DFT results

formula, symmetry, case, theory, volume [Å³/atom], experiment
WSTe, P-6m2, -, rVV10, 22.2, -
NiSn2, Fm-3m, -, LDA, 19.2, -
Nb4InGa, C2/m, -, HSE06, 18.1, -
Ge4SSeTe2, R3m, at 3 gigapascals, PBEsol, 22.0, -
LiZr3, Pmmn, -, SevenNet-l3i5 (machine-learned potential), 21.2, -
Hf2ZrTiO8, Cmm2, -1.2% (001) biaxial strain, r²SCAN+rVV10, 11.8, -
Y2NiZnSi2, Pmm2, at 5 gigapascals, HSE06, 18.1, -
K2PbHgCl6, R3, -, vdW-DF2, 32.7, -
strontium zincate (SrZnO2), R-3m, -2.4% (0001) biaxial strain, HSE06, 18.4, unstrained SrZnO2 (Pnma): volume 13.90 Å³/atom (diffraction)
Pb3CdSe2Te2, R3m, -, LDA, 28.4, -
TiGaSi, Cmcm, +1.2% (001) biaxial strain, SevenNet-0 (machine-learned potential), 15.3, -
hafnium zirconate (HfZrO4), Cmmm, +1% (100) biaxial strain, r²SCAN, 12.8, -
Y2AlSi2, Immm, -, vdW-DF3-opt1, 20.0, volume 20.17 Å³/atom (diffraction)
AlIn2AuO6, P-1, -, PBEsol, 11.3, -
cadmium(II) telluride (CdTe), -, -2% (111) biaxial strain, PBEsol, 33.4, unstrained CdTe (F-43m): volume 34.01 Å³/atom (diffraction)
HfZr3Cl8, R3m, -, BEEF-vdW, 22.7, -
Mg3ZnO4, Cmmm, +1.2% (001) biaxial strain, PBEsol, 9.6, -
WMoRh2, I4/mmm, -, LDA, 14.1, -
Sc4GaAl3N8, R3m, -, r²SCAN, 10.0, -
Pt2Cu3, R-3m, -2.4% (0001) biaxial strain, HSE06, 13.0, -
Ru2Rh4In5Ga, I4mm, +3% uniaxial strain parallel to [110], r²SCAN, 16.1, -
CsBi2F7, Cmmm, +1.5% uniaxial strain along [001], SOGGA, 19.6, -
HfMo5, P4/mmm, -, r²SCAN, 16.4, -
beta-vanadia, -, -2.4% (001) biaxial strain, rVV10, 11.5, unstrained V2O5 (Pmmn): volume 12.65 Å³/atom (diffraction)
In3BN2P2, P-4m2, +0.75% (001) biaxial strain, PET-OMAD-S (machine-learned potential), 16.7, -
elemental phosphorus (P), R-3m, -, HSE06+D3, 28.6, "P (Cmce): volume 19.03 Å³/atom (293 K, diffraction)"
NaCl-type cadmium(II) selenide, -, -1.2% (110) biaxial strain, PBEsol, 22.0, unstrained CdSe (P63mc): volume 28.05 Å³/atom (diffraction)
AuAlS2, P2/c, +2.25% uniaxial strain parallel to [001], r²SCAN+rVV10, 18.8, -
Mg3Ga, Pm-3m, -, HSE06, 20.5, -
CdHgZn2Te4, Cm, -, r²SCAN, 31.9, -
TiCrN2, C2/m, -, PBEsol, 8.8, -
anatase-type stannic oxide, -, -, SCAN+rVV10, 13.5, SnO2 (P42/mnm): volume 11.97 Å³/atom (diffraction)